r2SCAN+rVV10 predicts that C5H9NO3S (space group No. 2) has a V/N of 9 Å³/atom. As measured, it has a volume of 10.39 Å³/atom (293 K, diffraction).
r2SCAN+rVV10 predicts that CaIn2Sb2 (space group No. 166) has a V/N of 32 Å³/atom.
r2SCAN+rVV10 gives C13H17Cl2N5O2Pt (space group No. 2) a V/N of 10 Å³/atom. In the lab, it shows a volume of 11.02 Å³/atom (301 K, diffraction).
r2SCAN meta-GGA predicts that VNiSi (space group No. 62) has a V/N of 12 Å³/atom.
r2SCAN meta-GGA predicts that Sr2Ag4In3Sn (space group P-4m2) has a V/N of 26 Å³/atom.
r2SCAN+rVV10 predicts that C10H11CdNO8 (space group No. 2) has a V/N of 9 Å³/atom.
r2SCAN meta-GGA gives KIn(TeO3)2 (space group No. 62) a V/N of 16 Å³/atom. As measured, it has a volume of 16.01 Å³/atom (298 K, diffraction).
r2SCAN+rVV10 gives K2Cd3SnP4 (space group Cm) a V/N of 26 Å³/atom.
r2SCAN+U predicts that SrFeAlO4 (space group No. 82) has a V/N of 15 Å³/atom.
r2SCAN meta-GGA gives Na2UN3 (space group No. 12) a V/N of 15 Å³/atom.
r2SCAN meta-GGA predicts that La2RuGa (space group No. 11) has a V/N of 26 Å³/atom.
r2SCAN+rVV10 predicts that GaBr2F (space group No. 52) has a V/N of 28 Å³/atom.
r2SCAN meta-GGA gives Na3Ag3ZnF8 (space group R-3m) a V/N of 14 Å³/atom.
r2SCAN+U gives Sr4VMoO8 (space group No. 12) a V/N of 14 Å³/atom.
r2SCAN meta-GGA gives Cu4Zn4Al (space group I4/mmm) a V/N of 13 Å³/atom.
r2SCAN meta-GGA predicts that IrIn6 (space group No. 123) has a V/N of 24 Å³/atom.
r2SCAN+rVV10 gives C12H17NO4 (space group No. 2) a V/N of 8 Å³/atom.
r2SCAN meta-GGA predicts that VMo2C2 (space group R-3m) has a V/N of 11 Å³/atom.
r2SCAN+rVV10 gives Ba4BiAsBr2 (space group No. 10) a V/N of 40 Å³/atom.
r2SCAN meta-GGA predicts that Ba2HgTeO6 (space group No. 12) has a V/N of 15 Å³/atom.
r2SCAN meta-GGA predicts that Sr3SeO6 (space group Cc) has a V/N of 13 Å³/atom.
r2SCAN meta-GGA gives YPdCuSn (space group No. 216) a V/N of 19 Å³/atom.
r2SCAN+rVV10 predicts that Ba3Pd2P3 (space group No. 63) has a V/N of 25 Å³/atom.
r2SCAN meta-GGA gives MoMn4SiC (space group No. 36) a V/N of 12 Å³/atom.